Calculated properties

formula  symmetry  system  theory  remark  result  measured
ordered Hf0.75Zr0.25Se2  P-1  -  r²SCAN+D3(BJ)  -  CBM effective mass 0.50 m_0  -
L10 CuNi  -  -  EAM (force field)  -  wavenumber of the lowest-lying optical phonon at the Brillouin zone centre (negative if imaginary) 184.3 cm-1  -
NaO6ScSe2  Pnma  shear strain of +4.5% between the [010] and [100] directions  r²SCAN  -  shear stress 0.554 GPa  -
C2PdRb2  P-3m1  in the K2PdC2 lattice  HSE  -  calculated E_gap 2.6 eV  -
bismuth  C2/m  -  LDA  doubtful  average electron speed at the Fermi level 12.00 10⁵ m/s; relative energy vs. the Cmce polymorph -39.94 meV/atom  -
ordered Zn0.5Hg0.5S0.75Se0.25  R3m  -  Stillinger-Weber (force field)  -  V/N 23 Å3/atom  -
titanium disulfide  P-3m1  under uniaxial strain of +1.5% in the [11-20] direction  PBE+D3(BJ)  -  calculated E_gap 0.0 eV  unstrained TiS2 (1T, P-3m1): band gap 0.17 eV
HNiSnSr  P4/nmm  biaxial ε∥ = -2.4%, (100) plane  LDA  -  density of states N(E) averaged over approximately EF ± 0.2 eV 0.354 states/eV per atom; E(ε) − E(0) 7.355 meV/atom; average in-plane stress (tensile positive) -2.644 GPa  -
AlGa2N3  P3m1  P3m1-type order, 33% pairs of dissimilar atoms  SCAN  doubtful: it includes the strain energy of another functional's geometry  energy relative to the P63mc ordering -0.124 meV/atom  -
Si5Sn  Imm2  -  PET-OMat-S (machine-learned potential)  -  Voigt–Reuss–Hill shear modulus 48.77 GPa; Young's modulus (Voigt–Reuss–Hill average) 120.4 GPa  -
Ba2O6RuTi  P4/mmm  biaxial ε∥ = -3%, (001) plane  WC  -  net magnetization 0.0 Bohr magnetons per atom  -
Sr2HfTiO6  Amm2  -1.5% biaxial strain in the (100) plane  MACE-MPA-0 (machine-learned potential)  -  E(ε) − E(0) 5.069 meV/atom; average in-plane stress (tensile positive) -4.222 GPa  -
ordered Ga0.5Al0.5P  P-4m2  -  r²SCAN  -  V/N 21 Å3/atom  -
Cd2Cu2N  P4/mmm  pressure: 6 GPa  r²SCAN  -  a 3.848 Å; mass per unit volume 8.326 g/cm³; average distance from each atom to its closest neighbor 2.191 Å; minimum distance from Cu to its nearest neighbors 1.924 Å; largest Cu–ligand distance in the first coordination shell 1.924 Å; ΔV/V -7.061 %  -
tin monoxide  -  2D slab  GGA-PBEsol  -  electron affinity 3.0 eV  -
BiLi  P4/mmm  pressure: 1 GPa  GGA-PBEsol  -  wavenumber of the lowest-lying optical phonon at the Brillouin zone centre (negative if imaginary) 200.5 cm-1  -
PtNi3Si4  Pm  +0.5% biaxial strain in the (001) plane  GGA-PBEsol  -  V/N 13 Å3/atom  -
Hf3S4Se2  P3m1  -  vdW-DF-cx  -  V/N 23 Å3/atom  -
ReZn  Pm-3m  -  GGA-PBEsol  -  mass per unit volume 15.43 g/cm³; average distance from each atom to its closest neighbor 2.601 Å; a 3.003 Å; mean distance between the rhenium site and the 8 closest atoms 2.601 Å  -
titanium dioxide  P6422  biaxial ε∥ = -3%, (0001) plane  GGA-PBEsol  -  V/N 19 Å3/atom  unstrained TiO2 (P42/mnm): volume 10.39 Å³/atom (diffraction)
Cr4FeS8Zn  F-43m  -  MACE-MPA-0 (machine-learned potential)  not the ground state  wavenumber of the lowest-lying optical phonon at the Brillouin zone centre (negative if imaginary) 101.3 cm-1  -
H12N6NiO4  C2/m  under uniaxial strain of +2.4% in the [010] direction  rev-vdW-DF2  -  V/N 8 Å3/atom  -
BGa4InN6  P3m1  -  MACE-MPA-0 (machine-learned potential)  -  ΔHf -0.3 eV atom⁻¹  -
ferroelectric orthorhombic hafnium oxide  -  under uniaxial strain of -1% in the [100] direction  GGA-PBEsol  -  wavenumber of the lowest-lying optical phonon at the Brillouin zone centre (negative if imaginary) 123.9 cm-1; mean clamped-ion dielectric constant 5.076; direction-averaged n(0) 2.253  unstrained HfO2 (phase not stated): electronic permittivity 4 (refractive index squared), refractive index 1.95 (infrared)
NbRu2Co3  P3m1  -  GGA-PBEsol  -  net magnetization 0.5 Bohr magnetons per atom  -
InGaAl3N5  R3m  -2% biaxial strain in the (0001) plane  r²SCAN  -  hole effective mass (harmonic mean over directions) 0.717 m_0  -
As4LaMn4Rb  C2/m  shear strain of +6.75% between the [010] and [001] directions  WC  -  max. atomic spin moment ms 3.399 μ_B  -
C11b niobium disilicide  -  -  MACE-MPA-0 (machine-learned potential)  -  Voigt–Reuss–Hill shear modulus 101.1 GPa; Young's modulus (Voigt–Reuss–Hill average) 252.2 GPa; c11 219.7 GPa; c12 129.8 GPa; c13 103.2 GPa; c33 429.4 GPa  NbSi2 (P6222): shear modulus 153.2 GPa (single crystal, resonant ultrasound spectroscopy), Young's modulus 362 GPa
MnAu2  I4/mmm  -  rSCAN  -  density of states N(E) averaged over approximately EF ± 0.2 eV 0.317 states/eV per atom; average electron speed at the Fermi level 8.673 10⁵ m/s; spin polarisation in the vicinity of the Fermi level -13.44 %; max. atomic spin moment ms 4.110 μ_B  ordered moment 3 μB (CaC2 type, for Mn)
Al4PAs3  R3m  -  GGA-PBEsol  -  ΔHf -0.5 eV atom⁻¹  -
Si8Ti2WZr  Amm2  in the HfZrTi2Si8 lattice  GGA-PBEsol  -  calculated E_gap 0.0 eV  -
epsilon-triiron nitride  -  biaxial ε∥ = +1%, (11-20) plane  MACE-MPA-0 (machine-learned potential)  -  V/N 10 Å3/atom  unstrained Fe3N (P6322): volume 10.58 Å³/atom (diffraction)